Calculated properties

Compound, Symmetry, Method, Result, measured
Co₂ZnGe₂, "Pmmn, No. 59", hybrid DFT (HSE06), maximum absolute local magnetic moment on Co (atomic-sphere integration) 1.63 μ_B, -
NaV₂O₅, "Pmn2₁, No. 31", r²SCAN+U shifted to the HSE06 gap, long-wavelength refractive index 2.26; ion-clamped dielectric constant 5.11; index of refraction at 589 nm 3.19; optical anisotropy Δn in the long-wavelength limit 0.587; birefringence at a wavelength of 589 nm 2.448; energy at which direct absorption first reaches 1 per micrometre 2.21 eV, "NaV2O5 (Pmmn): electronic permittivity = 3.9 (single crystal, along c, 300 K, oscillator fit to infrared reflectivity)"